Computed values

WSSe (space group P-3m1)
functional: PBE0@PBE
calculated lowest direct band-gap energy E_dir: 2.910 eV
experiment: WSSe (alloy, P63/mmc): optical gap 1.77 eV (1 layer, micro-photoluminescence peak)

Ga2AlP2As (space group P3m1)
functional: HSE06
calculated lowest direct band-gap energy E_dir: 2.058 eV

Ge2STe (space group Cm), +1% biaxial strain in the (001) plane
functional: GLLB-SC
calculated lowest direct band-gap energy E_dir: 0.922 eV

Cd2ZnTe3 (space group P3m1), P3m1 order with 17% unlike pairs
functional: PBE
calculated lowest direct band-gap energy E_dir: 0.611 eV